According to SOGGA, CrRhTlO6 in P312 has a total magnetic moment per atom of 0.0 μB per atom.

At the DFT-r2SCAN level, CrGa in Pm-3m shows a total magnetic moment per atom of 0.0 μB per atom.

According to PBE+U, FeK5O4 in Pmmn has a total magnetic moment per atom of 0.5 μB per atom.

According to WC, BiU2N2 in I4/mmm (under biaxial strain of +0.8% in the (001) plane) has a total magnetic moment per atom of 0.6 μB per atom.

At the DFT-PBEsol level, triuranium octoxide in Cmmm (initialized in the C222 phase) shows a total magnetic moment per atom of 0.2 μB per atom.

At the DFT-PBEsol level, Fe2BaSe4 in I4/m (remark: not the ground state) shows a total magnetic moment per atom of 0.2 μB per atom.

According to DFT (LDA), La3FeInS7 in P63 (remark: not the ground state) has a total magnetic moment per atom of 0.3 μB per atom.

According to DFT-HSE06, Mn2TmGe2 in I4/mmm (under biaxial strain of +3% in the (110) plane) has a total magnetic moment per atom of 1.9 μB per atom.

According to MS1, TaRuFe2 in P4/mmm has a total magnetic moment per atom of 0.7 μB per atom.

At the rMS-RPBEl level, L12 trinickel aluminide shows a total magnetic moment per atom of 0.2 μB per atom. Experimentally, it has a saturation moment per atom of 0.0563 μB (magnetization measurement).

According to SCAN+rVV10, RuGdNaH6 in F-43m has a total magnetic moment per atom of 0.8 μB per atom.

According to DFT-PBEsol, Ga2Co4Y2La in C2/m (under uniaxial strain of +2.25% in the [001] direction) has a total magnetic moment per atom of 0.1 μB per atom.

At the SOGGA level, MgFe2MnN in P4/mmm (under biaxial strain of -1% in the (001) plane) shows a total magnetic moment per atom of 0.8 μB per atom.

At the DFT-PBEsol level, NiLaBaSbO6 in Cm (2 GPa) shows a total magnetic moment per atom of 0.2 μB per atom.

At the DFT-PBEsol level, Mn2VSi in P4/mmm (under biaxial strain of +1.5% in the (001) plane) shows a total magnetic moment per atom of 0.2 μB per atom.

At the DFT-PBEsol level, ZnCo2Lu3 in P4/mmm (at the lattice parameters of Y3Co2Zn) shows a total magnetic moment per atom of 0.1 μB per atom.

At the DFT-r2SCAN level, Ga3Co2Fe in P4/mmm (under biaxial strain of +2% in the (001) plane) shows a total magnetic moment per atom of 0.5 μB per atom.

According to DFT (LDA), CuOF in C2/m has a total magnetic moment per atom of 0.0 μB per atom.

At the DFT-r2SCAN level, Al6AgCo in R3m shows a total magnetic moment per atom of 0.2 μB per atom.

At the DFT-PBEsol level, CuAgNi6 in C2/m shows a total magnetic moment per atom of 0.4 μB per atom.

At the r2SCANh level, CuMn2InS4 in I-42m (on the lattice of CuMn2InSe4) shows a total magnetic moment per atom of 0.0 μB per atom.

At the DFT (LDA) level, CoMnGe in P6_3/mmc shows a total magnetic moment per atom of 0.9 μB per atom. Measurements on CoMnGe (P63/mmc) find a saturation moment per atom of 0.9267 μB (hexagonal Ni2In-type, literature measurement).

At the DFT-r2SCAN level, MnB4 in Immm (+1.5% shear strain between [001] and [100]) shows a total magnetic moment per atom of 0.1 μB per atom.

According to DFT-r2SCAN, BiMnCsCl6 in P312 has a total magnetic moment per atom of 0.6 μB per atom.

At the r2SCAN+D3(BJ) level, SnVSe3Te in Pm (at the lattice parameters of VPtSe3Te) shows a total magnetic moment per atom of 0.2 μB per atom.

At the LDA+U level, Cu2CoCrO4 in P-3m1 (spins parallel) shows a total magnetic moment per atom of 0.4 μB per atom.

At the DFT-r2SCAN level, URh2Si2 in I4/mmm shows a total magnetic moment per atom of 0.0 μB per atom.

According to DFT-r2SCAN, Fe4Sb5O13 in P-1 (remark: not the ground state) has a total magnetic moment per atom of 0.9 μB per atom.

At the DFT-r2SCAN level, CrPt6Cu in Fm-3m (at 2 GPa) shows a total magnetic moment per atom of 0.4 μB per atom.

At the DFT-HSE06 level, W3VO8 in Immm (under uniaxial strain of -1.2% in the [001] direction) shows a total magnetic moment per atom of 0.1 μB per atom.

According to PBEsol+SOC, MnMgCl6 in P312 has a total magnetic moment per atom of 0.4 μB per atom.

At the DFT-r2SCAN level, Al2Co6Ni3Ir in P3m1 (at the lattice parameters of IrNi3Ag6Al2) shows a total magnetic moment per atom of 1.1 μB per atom.